| Crystal | Space group | Case | experimental value | Functional | Calculated smallest direct gap [eV] |
|---|---|---|---|---|---|
| rock-salt ZnO | Fm-3m | at 3 GPa | ZnO (P63mc) at ambient pressure: band gap 3.2 eV (bulk) | HSE06@PBE | 3.955 |
| zinc-blende ZnSe | F-43m | +2.4% biaxial strain in the (001) plane, other dimensions held | unstrained ZnSe (zincblende, F-43m): band gap 2.82 eV (direct) | HSE06@PBE | 2.082 |
| GaAl3As4 | P3m1 | - | Ga0.25Al0.75As (alloy, F-43m): smallest direct gap 2.42 eV (300 K, Schottky barrier photoresponse) | HSE06@PBE | 1.862 |
| InBPSb | R3m | +3% biaxial strain in the (0001) plane, other dimensions held | - | PBEsol | 0.399 |
| wurtzite BeO | - | - | band gap 10.63 eV (wurtzite, 77 K, direct) | PBEsol | 7.524 |
| hexagonal diamond Si | P6_3/mmc | - | Si (diamond, Fd-3m): smallest direct gap 3.4 eV (approximate) | GW (G0W0 from LDA) | 1.603 |
| w-BN | P63mc | at 5 GPa | BN (hexagonal (h-BN), P63/mmc): smallest direct gap 6.4 eV (film, 300 K, photocurrent spectroscopy) | GFN1-xTB (tight binding) | 9.758 |
| KYO2 | R-3m | - | - | LDA | 4.129 |